compound  space group  system  functional  remark  incompressibility [GPa]  measured
InLu₂Mg  Fm-3m  -  MACE-MPA-0 (machine-learned potential)  -  54  -
Au₂BaSe₄  I4₁/a  -  MACE-MPA-0 (machine-learned potential)  doubtful: it relaxed to a cell whose proportions differ from the given one's by over 8%  37  -
half-Heusler NiLuSb  -  -  DFT-PBEsol  -  109  -
orthorhombic silicon diselenide  Ibam  -  optB88-vdW  -  16  -
ordered Ba₀.₅Sr₀.₅CuO₂  Amm2  -  MACE-MPA-0 (machine-learned potential)  -  85  -
Fe3Ge2  P-6m2  -  PET-OMat-S (machine-learned potential)  -  133  -
Hf4Ta2CN5  P-3m1  -  PET-OMAD-S (machine-learned potential)  -  261  -
niobium phosphide  I4₁md  -  DFT (r2SCAN)  -  196  bulk modulus 207 GPa (synchrotron XRD in a diamond anvil cell)
Rb2Cs2PBr  R-3m  on the lattice of Rb2Cs2PCl  DFT (LDA)  -  16  -
ordered In₀.₅Ga₀.₅BN₂  P-42m  -  PET-OMAD-S+D3(BJ) (machine-learned potential)  -  240  -
Cu₆WZr  Pmm2  -  MACE-MPA-0 (machine-learned potential)  -  155  -
GaScCu₂O₄  P-3m1  -  DFT (r2SCAN)  -  159  -
gallium bismuthide  F-43m  fixed GaSb cell  PET-OMAD-S (machine-learned potential)  -  65  -
NbVN2  P-6  -  DFT-PBEsol  -  340  -
cesium arsenide  Fm-3m  at a pressure of 2 GPa  r2SCAN+SOC  -  23  -
Ga₅NP₃As  Cm  -  PET-OMat-S (machine-learned potential)  -  79  -
antiperovskite Sr3SnO  Pm-3m  -  MACE-MPA-0 (machine-learned potential)  -  46  -
ZrZnCu₂S₄  I-42m  -  PET-OMAD-S (machine-learned potential)  -  82  -
simple cubic bismuth  -  -  DFT-PBEsol  -  53  Bi (R-3m): bulk modulus 33 GPa (298 K)
HfOS  P213  -  MACE-MPA-0 (machine-learned potential)  -  136  -
cubic STO  Pm-3m  -  DFT-PBE  -  171  bulk modulus 176 GPa
FeVAs2  Pmn21  -  MACE-MPA-0 (machine-learned potential)  -  117  -
VLaN₂  P4/mmm  -  PET-OMat-S (machine-learned potential)  not the ground state  145  -
Al₃Cu  Pm-3m  -  DFT-PBE  -  94  -
Zr4CoIr3Sb4  P-43m  -  DFT-PBEsol  -  160  -
TaCoAl  Cmmm  -  EAM (force field)  doubtful: it relaxed to a cell whose proportions differ from the given one's by over 8%  151  -
indium  I4/mmm  -  PET-OMAD-S (machine-learned potential)  doubtful  42  bulk modulus 42.58 GPa (body-centered tetragonal, adiabatic)
PbTa₃  Pm-3n  -  DFT-PBEsol  -  185  -
ordered W₀.₅Mo₀.₅O₃  Cmm2  -  DFT-PBEsol  doubtful: the cell is unstable against strain in DFT  148  -
VGaC₂  R3m  -  PET-MAD-S 1.6 (machine-learned potential)  -  168  -
B1 strontium selenide  -  -  PET-MAD-S 1.6+D3(BJ) (machine-learned potential)  -  46  bulk modulus 43 GPa (NaCl type, mean cation polyhedral modulus, equals crystal's by symmetry)
Fe6SnGeC2  P4/mmm  -  PET-OMat-S (machine-learned potential)  -  201  -